{"compound": "CaCd2Sb2", "space_group": "C2/m, no. 12", "method": "PET-OMAD-S (machine-learned potential)", "Debye temperature from elastic constants [K]": 190.9}
{"compound": "SnSi11", "space_group": "P-4m2", "method": "GGA-PBEsol", "Debye temperature from elastic constants [K]": 530.5}
{"compound": "BeMg3STe3", "space_group": "R3m", "method": "GGA-PBEsol", "Debye temperature from elastic constants [K]": 235.3}
{"compound": "ScGe2NbO8", "space_group": "I-4m2", "method": "GGA-PBEsol", "Debye temperature from elastic constants [K]": 608.4}
{"compound": "Rb2GaScO4", "space_group": "P2/m", "method": "HSE06 hybrid DFT", "Debye temperature from elastic constants [K]": 457.2}
{"compound": "W2AuPd3", "space_group": "Pmm2, no. 25", "method": "GGA-PBEsol", "Debye temperature from elastic constants [K]": 356.7}
{"compound": "MoIr5", "space_group": "Cmmm, no. 65", "method": "GGA-PBEsol", "Debye temperature from elastic constants [K]": 455.6}
{"compound": "SrPd2As2", "space_group": "Fmmm, no. 69", "method": "r2SCAN meta-GGA", "Debye temperature from elastic constants [K]": 274.3, "measured": "SrPd2As2 (ThCr2Si2-type, collapsed tetragonal, I4/mmm): Debye temperature = 298 K (single crystal, calorimetric, low-temperature heat capacity)"}
{"compound": "Ga3In2As4Sb", "space_group": "Imm2, no. 44", "method": "PET-OMat-S (machine-learned potential)", "Debye temperature from elastic constants [K]": 257.0}
{"compound": "CuSiP2", "space_group": "P-4m2, no. 115", "method": "DFT-LDA", "Debye temperature from elastic constants [K]": 436.5}
{"compound": "SrAu2InSn", "space_group": "Imm2", "method": "GGA-PBEsol", "Debye temperature from elastic constants [K]": 137.6}
{"compound": "ScInS2", "space_group": "R-3m, no. 166", "method": "optB88-vdW", "Debye temperature from elastic constants [K]": 314.2}